In the lab, ZnS (P63mc) shows a volume of 19.71 Å³/atom (8-layer polytype, diffraction). At the HISS level, 8H-zinc(II) sulfide shows a volume of 19.6 Å³/atom.

At the DFT (LDA) level, AlBN2 (P-4m2) (+0.75% biaxial strain in the (110) plane) shows a calculated smallest direct gap of 3.002 eV.

At the DFT (r2SCAN) level, Cs2NbO3F (#107) shows a density of 5.447 g/cm³, a mean distance to the nearest neighbour of 2.245 Å, a lattice constant a of 4.048 Å, a lattice constant c of 15.84 Å and a mean distance from the Cs site to its 9 nearest neighbours of 3.090 Å.

At the DFT (r2SCAN) level, BeAl2Te3Se (#1) (uniaxial [100] strain of +3%) (remark: without LO-TO splitting) shows a highest zone-center phonon frequency of 448 cm-1.

According to hybrid DFT (HSE06), Zn2In2O5 (R3m) has a calculated smallest direct gap of 2.469 eV.

According to DFT-PBEsol, Co3MgC (Pm-3m) (on the lattice of Co3ZnC) has a mean distance to the nearest neighbour of 1.994 Å and a mean distance from the Mg site to its 12 nearest neighbours of 2.605 Å.

At the ωB97X level, MgHg2Se3 (#186) shows a calculated band gap of 4.73 eV.

According to PBEsol+DMFT, Zr2TiN (#194) has a largest lasting moment of a d shell in the paramagnet of 0.220 μB, a largest instantaneous moment of a d shell of 1.665 μB and a mass enhancement of the quasiparticles of 1.145.

According to B1WC, CuGa3Sb2Te2 (#115) has a calculated smallest direct gap of 0.704 eV.

According to MEAM (force field), Mn3FeCo2Ni2 (C222) has a shear modulus (Hill average) of 61.29 GPa, a Young's modulus (Hill average) of 164.2 GPa, a highest zone-centre vibration of the computed cell of 279.4 cm⁻¹, an energy of mixing from Mn2CoNi and Fe2CoNi in the I-4m2 structure of -4.148 meV/atom, a Poisson's ratio (Hill average) of 0.340 and a longitudinal speed of sound in a polycrystal of 5.552 km/s.

According to optB88-vdW, CdGa2Se2Te2 (#5) has a volume of 29.7 Å³/atom.

At the MACE-MPA-0 (machine-learned potential) level, NbW6 (#166) shows a lowest optical phonon at the zone centre (negative if imaginary) of 135.4 cm⁻¹.

At the rev-vdW-DF2 level, TaNTe (#166) shows a density of states within about 0.2 eV of the Fermi level of 0.306 states/eV per atom.

According to rVV10, CaMgAsI (R-3m) has a lowest optical phonon at the zone centre (negative if imaginary) of 39.30 cm⁻¹.

At the DFT-PBEsol level, LaIr2Al2 (I4/mmm) (on the lattice of LaIr2Ga2) shows a phonon-limited resistivity at 300 K of 18.1 μΩ cm.

According to MACE-MPA-0 (machine-learned potential), Zr2Ta3Ir (#166) has a volume of 19.2 Å³/atom.

According to DFT (r2SCAN), Ni5Pb (#65) has a volume of 12.4 Å³/atom.

At the SevenNet-l3i5 (machine-learned potential) level, Ni3InSn2 (#155) shows a formation energy of -0.18 eV/atom.

At the MS-B86bl level, PtSi2 (#58) shows a volume of 15.8 Å³/atom.

At the rev-vdW-DF2 level, Ga2BNAs2 (#8) shows a density of states within about 0.4 eV of the Fermi level of 0.101 states/eV per atom.

At the DFT (r2SCAN) level, CuHfN2 (P3m1) shows a density of 9.567 g/cm³, a mean distance to the nearest neighbour of 2.012 Å, a lattice constant a of 3.236 Å, a lattice constant c of 5.167 Å and a mean distance from the Cu site to its 4 nearest neighbours of 2.045 Å.

According to PET-MAD-S 1.6 (machine-learned potential), SrCaAu2 (Fm-3m) has a shear modulus (Hill average) of 21.26 GPa, a Young's modulus (Hill average) of 55.39 GPa, an elastic constant C11 of 77.49 GPa, an elastic constant C12 of 31.46 GPa, an elastic constant C44 of 20.17 GPa and a Poisson's ratio (Hill average) of 0.303.

At the hybrid DFT (HSE06) level, MgTaN2 (#123) shows a calculated band gap of 0.00 eV.

According to DFT-PBEsol, TaTi3CN3 (#187) has a lowest optical phonon at the zone centre (negative if imaginary) of 130.6 cm⁻¹.

At the DFT-PBEsol level, Cu3Hg2In3Te8 (#81) (remark: without LO-TO splitting) shows a highest zone-center phonon frequency of 175 cm-1.

According to DFT (LDA), CoRh2Pt (I-4m2) has a net magnetic moment of 0.46 μB/atom.

According to PET-OMat-S (machine-learned potential), Mn5Si (#65) (pressurized to 4 GPa) has a volume of 10.8 Å³/atom.

According to HISS+SOC, Ta3NbW2Ag2 (Pmm2) has a density of states within about 0.2 eV of the Fermi level of 0.575 states/eV per atom.

According to PBEsol+DMFT, LaMn2AlGaGe (#99) has a largest lasting moment of a d shell in the paramagnet of 1.292 μB, a largest instantaneous moment of a d shell of 2.305 μB and a mass enhancement of the quasiparticles of 2.655.

At the OFR2 level, In2GeS (#122) shows a formation energy of -0.31 eV/atom.

According to hybrid DFT (HSE06), Cs2LiAlCl6 (#225) (ε_biax = +2.25% in the (111) plane) has a calculated band gap of 5.25 eV.

At the DFT (r2SCAN) level, Hf2Co3Al (#166) shows a density of states within about 0.2 eV of the Fermi level of 0.752 states/eV per atom.